| Compound | Symmetry | System | Functional | Computed minimum direct band gap [eV] | experimental value |
|---|---|---|---|---|---|
| Li₂ZrWO₆ | R3 | - | HSEsol | 4.496 | - |
| ordered CsCdCl₁.₅I₁.₅ | P4̄m2 | - | HSE06 | 1.780 | - |
| cubic perovskite strontium hafnate | - | under 5 GPa pressure | LDA | 4.092 | SrHfO3 (Pnma): band gap 6.1 eV (film, spectroscopic ellipsometry) |
| ordered TiSe₀.₂₅S₁.₇₅ | - | 2D form | GFN1-xTB (tight binding) | 0.447 | - |
| hexagonal molybdenum ditelluride | - | under 0.5 GPa pressure | HSE06@PBE | 1.473 | MoTe2 (P63/mmc) at ambient pressure: smallest direct gap 1.03 eV (room-temperature photoluminescence) |
| Lu₂GaBiO₆ | P6̄m2 | - | PBEsol | 2.887 | - |
| MoSeTe | P6̄m2 | - | PBE+D3(BJ) | 0.680 | - |
| ZnSe (zinc selenide) | - | +3.6% (001) biaxial strain | GW (G0W0@PBEsol) | 1.976 | unstrained ZnSe (F-43m): band gap 2.67 eV (300 K, direct) |
| Mg₄Ga₂O₇ | P6₃/mmc | under 4 GPa pressure | r²SCAN+rVV10 | 3.511 | - |
| GeSi4 | C2 | - | PBE | 1.370 | - |
| LiOH (lithium hydroxide) | P4/nmm | -1% (001) biaxial strain | LDA | 4.283 | - |
| ordered Na₀.₅Li₀.₅NbO₃ | R3 | +2.4% (0001) biaxial strain | HSE06@PBE | 4.967 | - |